DFT results

According to DFT (r2SCAN), klockmannite copper(II) selenide has an atomic volume of 19.9 Å³ per atom. When CuSe (P63/mmc) is measured, the volume is 19.31 Å³/atom (diffraction).

At the PBE+U level, Bi3V5O14 [Cm, monoclinic] shows an atomic volume of 15.9 Å³ per atom.

According to MACE-MPA-0 (machine-learned potential), SrBa3O2I4 [Cm, monoclinic] has an atomic volume of 36.2 Å³ per atom.

According to DFT (r2SCAN), ScSi2NbO8 [I-4m2] (-1.2% biaxial strain in the (110) plane) has an atomic volume of 10.3 Å³ per atom.

At the DFT (LDA) level, carobbiite (potassium fluoride) shows an atomic volume of 17.1 Å³ per atom. Experiment gives it a volume of 19.11 Å³/atom (diffraction).

At the PET-OMat-S (machine-learned potential) level, CuKCl2 [P4/mmm, tetragonal] shows an atomic volume of 24.4 Å³ per atom.

According to PET-MAD-S 1.6 (machine-learned potential), Ge3Si7 [R3m, rhombohedral] has an atomic volume of 20.9 Å³ per atom.

According to DFT (PBE), Au2Mn [I4/mmm, tetragonal] (10 GPa) has an atomic volume of 15.8 Å³ per atom.

At the vdW-DF level, MgV2O6 [C2/m] (at 2 GPa) shows an atomic volume of 11.9 Å³ per atom. In the lab, MgV2O6 (C2/m) at ambient pressure shows a volume of 11.28 Å³/atom (diffraction).

At the MACE-MPA-0 (machine-learned potential) level, YAu2 [I4/mmm] shows an atomic volume of 21.5 Å³ per atom.

At the MACE-MPA-0 (machine-learned potential) level, CdCuAg [Imma, orthorhombic] shows an atomic volume of 17.5 Å³ per atom.

According to DFT (PBE), Ga5P2As2Sb [R3m] (+1.5% biaxial strain in the (0001) plane) has an atomic volume of 24.3 Å³ per atom.